First-principles data

Zn2Hg3SeTe4 (space group R3m, No. 160), (0001) in-plane biaxial strain of -0.5% / DFT (PBEsol) / V/N 30.5 Å3/atom
TiZrPb2O6 (space group P4mm, No. 99), -3% [001] uniaxial strain / DFT (PBE) / length of lattice vector a 5.714 angstrom / lattice parameter c 4.300 angstrom / density 7.681 g/cm³ / mean nearest-neighbour distance 2.055 angstrom / minimum first-shell distance around Pb 2.548 angstrom / maximum distance from Pb to its first-shell neighbors 2.548 angstrom
MoAl3 (space group I4/mmm), +0.8% uniaxial strain along [110] / SevenNet-l3i5 (machine-learned potential) / V/N 15.3 Å3/atom; vs observed: unstrained MoAl3 (Cm): volume 15.11 Å³/atom (diffraction)
Hf2ZrVSe8 (space group P-3m1) / rVV10 / density of states N(E) averaged over approximately EF ± 0.4 eV 0.332 states/eV per atom / near-EF spin polarization 58.70 % / maximum atom-resolved spin moment 1.290 μ_B
HfTe2, sheet / DFT (PBE) / density of states N(E) averaged over approximately EF ± 0.2 eV 0.206 states/eV per atom
Ga4InAsSb4 (space group R3m, No. 160), (11-20) in-plane biaxial strain of +1% / DFT (PBE) / density of states N(E) averaged over approximately EF ± 0.2 eV 0.052 states/eV per atom / elastic strain energy 1.598 meV per atom / average in-plane stress (tensile positive) 0.917 GPa
Cu2Au (space group P-3m1, No. 164) / DFT (PBEsol) / computed VBM–CBM gap 0.00 eV
Ir4GeSi3 (space group Pm) / LAK / density of states N(E) averaged over approximately EF ± 0.2 eV 0.458 states/eV per atom
AuW (space group Pm-3m, No. 221) / LDA+SOC (remark: doubtful: it includes the strain energy of another functional's geometry) / enthalpy of formation 0.73 eV/atom
ZrHfO4 (space group P-4m2, No. 115) / PET-OMAD-S (machine-learned potential) / lowest ω_opt(Γ) (< 0 if imaginary) 99.45 cm^-1
HfVO4 (space group Pc), -1% biaxial strain in the (001) plane / DFT (PBEsol) / net spin moment 0.17 μB/atom
B1 MgTe / DFT (PBEsol) / density 4.902 g/cm³ / mean nearest-neighbour distance 2.952 angstrom / length of lattice vector a 5.904 angstrom / average nearest-neighbor distance at the 6-coordinate Te site 2.952 angstrom; vs observed: MgTe (wurtzite, P63mc): density 3.85 g/cm³
IrLaGe3 (space group I4mm, No. 107), under an applied pressure of 4 GPa / DFT (PBE) / density of states N(E) averaged over approximately EF ± 0.2 eV 0.312 states/eV per atom
Ga3PAs2 (space group I-4m2, No. 119), in the In3PAs2 lattice / PET-OMAD-S (machine-learned potential) / B0 20 GPa
RbAgF3 (space group Pm-3m), +0.5% uniaxial strain along [111] / SevenNet-0 (machine-learned potential) / V/N 17.4 Å3/atom; vs observed: unstrained RbAgF3 (I4/mcm): volume 16.94 Å³/atom (diffraction)
ZrTiBa2O6 (space group P4/mmm, No. 123) / SevenNet-l3i5 (machine-learned potential) / elastic modulus C44 90.43 GPa / Poisson's ratio (Voigt–Reuss–Hill average) 0.249 / longitudinal sound velocity vl (polycrystalline) 6.863 km/s / S-wave velocity of the polycrystalline material 3.969 km/s / Debye temperature from elastic constants 540.1 K
PdPt2TiSi4 (space group Pm, No. 6) / PET-OMat-S (machine-learned potential) / modulus of rigidity (Hill average) 49.59 GPa / modulus of elasticity (Hill average) 133.7 GPa / Poisson's ratio (Voigt–Reuss–Hill average) 0.348 / longitudinal sound velocity vl (polycrystalline) 4.899 km/s / S-wave velocity of the polycrystalline material 2.364 km/s / Debye temperature from elastic constants 318.2 K
NaAgSe (space group P4/nmm) / MACE-MPA-0 (machine-learned potential) / modulus of rigidity (Hill average) 14.81 GPa / modulus of elasticity (Hill average) 38.53 GPa / elastic modulus C11 61.45 GPa / elastic modulus C12 10.74 GPa / elastic modulus C13 23.37 GPa / elastic modulus C33 52.27 GPa
AlScO3 (space group R3c, No. 161), [0001] axis strained by -3.6%, remaining dimensions unchanged / RPBE / computed Eg^dir 4.657 eV
defect chalcopyrite CdIn2Se4 (space group I-4), +3.6% biaxial strain in the (100) plane / DFT (PBE) / computed VBM–CBM gap 0.83 eV; vs observed: unstrained CdIn2Se4 (β, I-4): band gap 1.3 eV (indirect, absorption edge)
Sn2Cu3Ni3 (space group Pmm2, No. 25), (001) in-plane biaxial strain of -1% / DFT (PBE) / V/N 13.6 Å3/atom
Pb2SeTe (space group R-3m, No. 166) / mBJ / computed Eg^dir 1.128 eV; vs observed: PbSe0.5Te0.5 (alloy, Fm-3m): band gap 0.3 eV (300 K, optical gap)
CuNi2Mn (space group Cmmm, No. 65), [100] axis strained by +1%, remaining dimensions unchanged / DFT (LDA) / maximum atom-resolved spin moment 2.637 μ_B / elastic strain energy 1.120 meV per atom / uniaxial stress (tension positive) 3.413 GPa
Zn2BiBr (space group R3m) / LDA (VWN) / computed VBM–CBM gap 0.00 eV